Computed values

formula	space group	system	functional	remark	result	experiment
SrYSi	I4/mmm	-	hybrid DFT (HSE06)	without LO-TO splitting	highest optical phonon frequency at Γ 261 cm^-1	-
ordered Hg₀.₈Mg₀.₂S	R3̄m	-	hybrid DFT (HSE06)	doubtful	average DOS within approximately ±0.2 eV of the Fermi level 0.244 states/eV per atom	-
InGaV2O8	C2/m	-	HLE16	-	average electronic part of the relative permittivity 3.839; static refractive index n(0) averaged over directions 1.959	-
CaZnW2O8	I-4	-	hybrid DFT (HSE06)	-	heat of formation -2.22 eV per atom	-
ordered Si₀.₅Ge₀.₅	P2₁	ε_[100] = -1%, uniaxial	DFT (r2SCAN)	without LO-TO splitting	highest optical phonon frequency at Γ 476 cm^-1	Si0.5Ge0.5 (diamond-type random alloy, Fd-3m): highest zone-centre phonon = 490 cm⁻¹ (film, 300 K, Raman scattering)
Cs₂MgZnSTe₂	Cm	-	DFT (r2SCAN)	-	heat of formation -1.19 eV per atom	-
CuGaC4N4	P-43m	+1.5% uniaxial strain along [111]	DFT-PBEsol	-	total energy per atom referenced to zero strain 0.273 meV per atom; uniaxial normal stress (compression negative) 0.301 GPa	-
HfVP	P-62m	-	DFT (r2SCAN)	-	net spin moment 0.44 μ_B/atom	-
Ti₄MoCo₃	P4/mmm	-	EAM (force field)	-	V/N 14.9 Å³/atom	-
LaIr5Al2	I4/mmm	-	PET-OMat-S (machine-learned potential)	-	V/N 15.9 Å³/atom	-
GeSi₈C	R3m	pressure: 16 GPa	revTPSS	-	computed band gap 0.00 eV	-
ordered Sn₀.₂₅Ge₀.₇₅S₂	C2/m	cell parameters taken from SnPt₃S₈	r²SCAN+D3(BJ)	-	mean distance to the closest neighbouring atom 2.447 Å; average distance from the Ge site to its 6 nearest neighbors 2.446 Å	-
ordered Mg₀.₈Zn₀.₂O	I4/mmm	under biaxial strain of +2.4% in the (001) plane, other dimensions fixed	hybrid DFT (HSE06)	-	computed band gap 4.42 eV	-
Rh₂PdAl	I4/mmm	cell parameters taken from Rh₂PdSn	DFT-PBEsol	-	basal-plane ρλ 9.356 10⁻¹⁶ Ω m²; c-axis resistivity scaling figure of merit (ρ0λ) 12.07 10⁻¹⁶ Ω m²	-
lithium tetraselenophosphate	P4̄3m	-	MVS	-	computed direct gap Eg,dir 2.859 eV	-
MgRuSn₂O₆	C2/m	-	hybrid DFT (HSE06)	-	net spin moment 0.09 μ_B/atom	-